PBE run on CoAu2Cu3 in P2/m, +0.5% biaxial strain in the (001) plane finished: longest distance from Cu to its first shell of neighbours = 2.756 Å, strain normal to the (001) plane = -0.390 %
PBE run on L12 Pt3In in Pm-3m finished: energy of formation = -0.35 eV per atom
PBEsol run on RbLiMgF4 in P4/mmm finished: volume = 14.9 Å³ per atom
SCAN run on InBNP in P3m1, -2.4% biaxial strain in the (0001) plane finished: energy relative to the unstrained cell = 16.19 meV/atom, mean in-plane stress, positive in tension = -8.303 GPa
PET-OMAD-S (machine-learned potential) run on ordered In0.5Ga0.5P0.5Sb0.5 in P3m1, +1.5% shear strain between [1-100] and [11-20] finished: energy relative to the unstrained cell = 0.280 meV/atom, shear stress = 0.209 GPa
HSEsol run on Y2Te2S in R-3m finished: calculated smallest direct gap = 1.313 eV
PW91 run on TaTiGe2Si2 in F222 finished: calculated band gap = 0.00 eV
PBEsol run on α-cristobalite SiO2 in P41212, at 4 GPa (remark: without LO-TO splitting) finished: top optical phonon = 1139 cm⁻¹ [experiment: SiO2 (P41212) at ambient pressure: highest zone-centre phonon 1196 cm⁻¹ (powder, infrared spectroscopy)]